At the PBE+D3(BJ) level, a Te<sub>P</sub> center in 2H-aluminium phosphide (doped with 6.25% tellurium) shows a calculated widest gap near the Fermi level of 1.833 eV and a calculated gap between filled and empty levels of 0.000 eV. As measured, undoped AlP (F-43m) has a band gap of 2.45 eV (300 K, indirect absorption edge).